Computed values

- C (carbon) (space group Immm): DFT-HSE06 calculated least direct gap 1.55 eV; vs measured: C (diamond, Fd-3m): smallest direct gap = 7.3 eV (Γ25'v to Γ15c)
- Y3O4I (space group P4/mmm): DFT-r2SCAN net moment 0.00 μB/atom
- LiCaTiTaO6 (space group P42/n): DFT-r2SCAN energy above competing phases 25 meV/atom
- Ta7Fe17Ga8 (space group I4mm), double counting: fixed, bands: r2scan, kelvin: 600: r²SCAN+DMFT at 600 K with a fixed double counting resistivity's change with a tenth of the assumed scattering rate 33 %, paramagnet's electronic thermal conductivity at 600 K by DMFT 2.3 W/(m K)
- Be3As2 (beryllium arsenide) (space group P42/nmc), temperature: 300: DFT-r2SCAN lattice thermal conductivity along c at 300 K by the Boltzmann equation in r2SCAN 8.26 W/(m K)
- Li2Zn3GeP4 (space group I-42m), (112) face: DFT-r2SCAN (remark: may be polar) surface energy 0.77 J/m2
- ClF (chlorine monofluoride) (space group I4mm): DFT-HSE06 calculated least direct gap 4.41 eV
- Ir2Al3 (space group Immm), (110) face: DFT-r2SCAN work function 4.84 eV
- CaO2 (calcium dioxide) (space group C2/c), gap: G0W0: G₀W₀@r²SCAN calculated least direct gap by G0W0, before the exciton 6.60 eV
- Mg4W3Mo3O16 (space group P3m1), compare: mixture: RPBE volume in RPBE 11.58 Å³ per atom, formation energy in RPBE -2.053 eV per atom
- calcite-type scandium orthoborate: r²SCAN, Reuss's bound at 300 K Reuss bulk modulus at 300 K by r2SCAN 164.5 GPa; vs measured: bulk modulus = 166 GPa (synchrotron powder XRD in a diamond anvil cell at room temperature)
- Pd6HfO8 (space group Fm-3m), (111) surface: DFT-r2SCAN (remark: may be polar) surface energy 1.21 J/m2
- Sr2TiTaO6 (space group Fm-3m), (100) face: r²SCAN+rVV10 surface energy 1.54 J/m2
- LaGdCuO4 (space group Pbcm): r²SCAN+U net moment 0.00 μB/atom
- Hf2IrAl3 (space group Ama2), (001) face: DFT-r2SCAN surface energy 2.15 J/m2
- ordered Sc0.5Al0.5N (space group R-3m): r²SCAN+rVV10 density 4.25 g/cm³, energy above competing phases 170 meV/atom, cohesive energy 6.19 eV/atom
- KCu2Se2 (space group I4/mmm): DFT-r2SCAN bulk modulus 38 GPa
- ScSbO3 (space group R-3): optB86b-vdW volume 16.1 Å³/atom
- Tm3Os (space group Pnma): DFT-r2SCAN (remark: 4f moments left out) net moment 0.00 μB/atom
- La3Ni2N3 (space group I4/mmm): DFT-r2SCAN volume 16.9 Å³/atom
- orthorhombic perovskite strontium hafnium oxide (space group Pnma), wavelength: 193, thickness: 2000, diameter: 80, bias: 5, gap: HSE06, bands: semilocal: AMSET (on r²SCAN's bands) mobility of electrons in the photodiode 37.5 cm²/(V s), mobility of holes in the photodiode 3.2 cm²/(V s)
- NdBN2 (space group P21), (100) face: r²SCAN+rVV10 (remark: 4f levels left out) ionization energy 5.26 eV
- Nb2Ru6B (space group Fm-3m), spin-orbit: if heavy: DFT-r2SCAN logarithmic mean energy of the phonons that couple in r2SCAN, with any correction for spin-orbit coupling 21.3 meV, London penetration depth without defects in r2SCAN, with any correction for spin-orbit coupling 47 nm, coherence length without defects in r2SCAN, with any correction for spin-orbit coupling 655 nm, spread of the superconducting gap over the Fermi surface in r2SCAN, with any correction for spin-orbit coupling 99 %, product of λ and the phonons' mean square energy in r2SCAN, with any correction for spin-orbit coupling 296 meV²
- CsW(O2)F5 (space group C2), (10-1) face: r²SCAN+rVV10 (remark: perhaps lowered by a distortion) surface energy 0.20 J/m2